Computed values

| Crystal | Space group | System | Method | Result | observed |
|---|---|---|---|---|---|
| MgBePb2As4 | I-4 | - | SOGGA11 | volume 26 Å³ per atom | - |
| trigonal C5 Ge1 Si5 Sn1 | P3m1 | (0001) plane strained biaxially by +1.6%, remaining dimensions unchanged | PBEsol+D3(BJ) | density of states within about 0.4 eV of the Fermi level 0.108 states/eV per atom | - |
| CuAu-ordered CuAlS2 | - | - | PET-OMAD-S (machine-learned potential) | bulk modulus 89 GPa | CuAlS2 (I-42d): bulk modulus 99 GPa (300 K, X-ray diffraction under pressure) |
| tetragonal O5 Sb1 Ta1 | P4/n | - | DFT-PBEsol | elastic Debye temperature 351.6 K | - |